- NbPt3, (100) film, about 9 Å thick, with Ni for the outermost Pt: GGA-PBEsol density of states within about 0.2 eV of the Fermi energy 0.711 states/eV per atom
- tetragonal Al2PSb [I-42d, #122], (110) face, 4.1 Å film: HSE12 ionization potential 6.1 eV
- ScAl2Si2 [P-3m1], (0001) surface, 12.3 Å film: LDA vacuum work function 4.4 eV
- trigonal TaWSSe3 [P3m1, #156], neutral Ta vacancy (next to 6 Se), 36-atom cell: HSE density of states within about 0.4 eV of the Fermi energy 0.260 states/eV per atom
- cubic ZrRu3C [Pm-3m, #221], Ti replacing Zr, 1 in 8: HSE12s density of states within about 0.4 eV of the Fermi energy 0.207 states/eV per atom
- CuAl2Se4 [P-42m], neutral Se vacancy, 28-atom cell, from the pure elements: HSE (remark: doubtful: it includes the strain energy of another functional's geometry) energy of formation 0.9 eV
- monoclinic SnPtSe4 [C2/m, #12], As replacing Se (next to 2 Pt and 1 Sn), 1 in 24: rVV10 energy of substitution 0.7 eV
- orthorhombic Fe5B2Si [Fmmm, #69], Ge replacing Si, 1 in 4: r²SCAN (remark: doubtful: it includes the strain energy of another functional's geometry) energy of substitution 0.8 eV
- trigonal Zr6CN2 [P-31m, #162], (10-10) face, 9.8 Å film: r²SCAN E_surf 2.0 J m⁻²
- cubic Hf4Co7Ge6 [Im-3m, #229], Ti replacing Hf, 1 in 8: PET-MAD-S 1.6 (machine-learned potential) energy of substitution 0.3 eV
- TaRu3, thin (0001)-oriented layer, about 9 Å thick, with Co for the outermost Ru: GGA-PBEsol density of states within about 0.2 eV of the Fermi energy 1.242 states/eV per atom, spin polarization near E_F -9.84 %, largest on-site spin moment 1.094 μB
- tetragonal Ta3Nb4CN6 [I4mm, #107]: LDA density of states within about 0.4 eV of the Fermi energy 0.425 states/eV per atom
- orthorhombic La3Al3Si [Imm2, #44], (010) face, 6.6 Å film: HSE calculated energy band gap 0.0 eV
- monoclinic Ti2V3C4 [C2/m, #12], (001) face, 12.7 Å film: HSE vacuum work function 3.0 eV
- monoclinic Ti6VRh5 [C2/m, #12], Cu replacing Rh (next to 4 Rh, 8 Ti and 2 V), 1 in 15: GGA-PBEsol energy of substitution 1.4 eV
- cubic BaIrGe [P2_13, #198]: vdW-DF2 (remark: doubtful: it includes the strain energy of another functional's geometry) enthalpy of formation -0.6 eV/atom
- Y3Ru2Ni [P4/mmm]: GGA-PBEsol density of states within about 0.4 eV of the Fermi energy 0.530 states/eV per atom
- Rb2Cu2ZrS4 [C2/m], (010) surface, 3.8 Å film: LDA calculated direct gap E_g,dir 1.905 eV
- V4MnAl [P4/mmm]: HSE density of states within about 0.4 eV of the Fermi energy 0.724 states/eV per atom
- monoclinic cesium tetrafluoroarsenite (CsAsF4) [C2, #5], (100) face, 7.6 Å film: GGA-PBEsol ionization potential 6.9 eV
- monoclinic Mg2Cd3Se3Te2 [Cm, #8], neutral Te-on-Se antisite defect (site 3 of 3), 30-atom cell: r²SCAN average outward movement of the atoms coordinating the defect site 0.140 angstrom, largest atomic shift in the host crystal 0.163 angstrom
- trigonal KCdBiCl6 [P312, #149], (11-20) face, 3.5 Å film: HSE E_surf 0.2 J m⁻²
- trigonal Sc9Al3N2 [P-3m1, #164]: HSE density of states within about 0.4 eV of the Fermi energy 0.659 states/eV per atom
- hexagonal SrMg6Zn4 [P-6m2, #187], Al replacing Mg (12-fold site), 1 in 18: optPBE-vdW (remark: doubtful: it includes the strain energy of another functional's geometry) energy of substitution 0.0 eV
- tetragonal BaMg [P4/mmm, #123], (110) face, 12.2 Å film: LDA vacuum work function 1.7 eV
- PdPtSn2S8 [P-1]: rev-vdW-DF2 atomic volume 21 A^3/atom
- trigonal KIrS2 [P-3m1, #164], (11-20) face, 3.7 Å film: HSE12+SOC electron affinity 2.7 eV
- chalcopyrite CGSe, Ru replacing Cu, 1 in 10: r2SCAN0 calculated largest energy gap near the Fermi level 1.964 eV, calculated HOMO-LUMO gap 1.964 eV, net spin magnetic moment per cell 3 μB, largest on-site spin moment 2.231 μB [experiment: undoped CuGaSe2 (chalcopyrite, I-42d): band gap = 1.68 eV (300 K)]
- monoclinic CaZrTi2O7 [C2, #5], N replacing O (site 3 of 4), 1 in 21: r²SCAN energy of substitution 5.4 eV
- trigonal FeCo4Ni [P3m1, #156], (11-20) face, 7.4 Å film: HSE (remark: doubtful: the run may have ended in a false, metastable or unconverged electronic or spin state) vacuum work function 4.2 eV
- monoclinic Cs3BP2 [C2/c, #15]: GGA-PBEsol atomic volume 35 A^3/atom [experiment: volume = 36.78 Å³/atom (diffraction)]
- hexagonal Ni6In2SnSb [P-6m2, #187], neutral Sb-on-In antisite defect, 30-atom cell: vdW-DF2 density of states within about 0.4 eV of the Fermi energy 0.727 states/eV per atom